Calculated properties

Ti3Mo3Al2 [R32] by DFT (PBE) → DOS near E_F (about ±0.2 eV) 1.166 states/eV per atom
PtS [P42/mmc], at a pressure of 2.5 GPa by DFT (PBEsol) → volume 18.0 Å³/atom; vs expt.: PtS (P42/mmc) at ambient pressure: volume 18.36 Å³/atom (diffraction)
Zr2HfC [P63/mmc] by DFT (r2SCAN) → volume 18.5 Å³/atom
MgCu2 [P6/mmm] by WC → Debye temperature derived from elastic moduli 366.6 K; vs expt.: MgCu2 (C15, Fd-3m): Debye temperature 332 K
beta-NaN3, initial symmetry R-3m by DFT (PBEsol) → effective mass of electrons 1.47 m₀
RuIrAgCu [P3m1] by PET-MAD-S 1.6 (machine-learned potential) → E_f 0.17 eV/atom
Li2AuSn [F-43m] by DFT (PBEsol) → volumetric mass density 8.208 g cm⁻³, average distance from each atom to its closest neighbor 2.787 Å, lattice parameter a 6.437 Å, average distance from the Au site to its 8 nearest neighbors 2.787 Å; vs expt.: a = 6.438 Å (diffraction)
In4P3As [P-4m2] by HSE06@PBE → calculated smallest valence-to-conduction band gap at the same k-point 1.068 eV
CdZnS2 [P-4m2], biaxial ε_∥ = -2.4%, (001) plane by Stillinger-Weber (force field) (remark: without LO-TO splitting) → highest phonon wavenumber at q = 0 (without LO–TO splitting) 462 cm⁻¹
rock-salt CaS by SCAN → effective mass of electrons 0.42 m₀
In3BN4 [P-43m] by PET-OMAD-S (machine-learned potential) → bulk modulus B 170 GPa
rutile SnO2 [P42/mnm], +2.25% biaxial strain in the (001) plane by GW (G₀W₀@PBE) → calculated VBM–CBM gap 2.15 eV; vs expt.: unstrained SnO2 (tetragonal, P42/mnm): band gap 3.6 eV
beta-Li3N [P63/mmc] by PBE+D3(BJ) → orientationally averaged effective hole mass (harmonic average) 1.148 m₀
B3 ZnO, -2% [001] uniaxial strain by DFT (PBEsol) → modulus of rigidity (Hill average) 38.38 GPa, polycrystalline Young's modulus (Hill) 106.0 GPa, E_strain 0.900 meV atom⁻¹, ν_H 0.381, v_L (polycrystal) 5.888 km s⁻¹; vs expt.: unstrained ZnO (P63mc): shear modulus 45.5 GPa (298 K, isotropic average from single-crystal elastic constants), Young's modulus 124 GPa (298 K), Poisson's ratio 0.358 (single crystal), longitudinal speed of sound 6.4 km/s (300 K)
Cu [Fm-3m] by EAM (force field) → volume 11.8 Å³/atom; vs expt.: volume 11.81 Å³/atom (diffraction)
zinc-blende GaP [F-43m], biaxial ε_∥ = -1.6%, (001) plane by DFT (PBEsol) → bulk modulus B 92 GPa; vs expt.: unstrained GaP (F-43m): bulk modulus 88.7 GPa
B2 RuAl, at a pressure of 5 GPa by WC (remark: without LO-TO splitting) → highest phonon wavenumber at q = 0 (without LO–TO splitting) 335 cm⁻¹
rock-salt RbI by PBE0@PBE → calculated VBM–CBM gap 5.61 eV; vs expt.: band gap 6.3 eV (NaCl structure)
In2AlN3 [P-3m1] by hybrid DFT (HSE06) → calculated VBM–CBM gap 2.27 eV
cristobalite-type BAsO4 [I-4], at a pressure of 3 GPa by DFT (PBEsol) (remark: doubtful) → orientationally averaged effective hole mass (harmonic average) 2.344 m₀
YP [Fm-3m] by AM05 (remark: without LO-TO splitting) → highest phonon wavenumber at q = 0 (without LO–TO splitting) 257 cm⁻¹
PtCu3 [Pm-3m] by DFT (PBEsol) → bulk modulus B 198 GPa
B2 PdCu [Pm-3m] by DFT (PBE) (remark: doubtful) → DOS near E_F (about ±0.2 eV) 0.678 states/eV per atom
BaLi3 [Fm-3m] by DFT (PBE) → DOS near E_F (about ±0.4 eV) 0.962 states/eV per atom
AlInN2 [R-3m] by DFT (r2SCAN) → calculated smallest valence-to-conduction band gap at the same k-point 2.229 eV; vs expt.: Al0.5In0.5N (alloy, wurtzite, P63mc): optical gap 2.56 eV (film, sputtered on sapphire, degenerate n-type 10^20-10^21 cm-3, Burstein-Moss shifted)
H2CdO2 [P-3m1], -0.8% biaxial strain in the (0001) plane by PBE+D3(BJ) → orientationally averaged effective hole mass (harmonic average) 1.160 m₀, modulus of rigidity (Hill average) 23.04 GPa, polycrystalline Young's modulus (Hill) 59.81 GPa, elastic tensor component C11 110.3 GPa, elastic tensor component C12 55.53 GPa
rock-salt HfN [Fm-3m] by DFT (PBE) → DOS near E_F (about ±0.2 eV) 0.302 states/eV per atom, avg. Fermi velocity v_F 10.97 10⁵ m/s
SrWO4 [I41/a], on the lattice of CaWO4 by DFT (PBEsol) → average distance from each atom to its closest neighbor 1.900 Å, average distance from the Sr site to its 8 nearest neighbors 2.454 Å
fluorite-type PtSn2 [Fm-3m] by DFT (PBEsol) → E_f -0.49 eV/atom
PbHCl [P4/nmm], at the lattice parameters of PbFCl by DFT (r2SCAN) → average distance from each atom to its closest neighbor 2.670 Å, average distance from the H site to its 4 nearest neighbors 2.448 Å
epsilon-TiH2, at a pressure of 3 GPa by AM05 (remark: doubtful) → avg. Fermi velocity v_F 2.535 10⁵ m/s
Na [C2/m] by WC → DOS near E_F (about ±0.4 eV) 0.469 states/eV per atom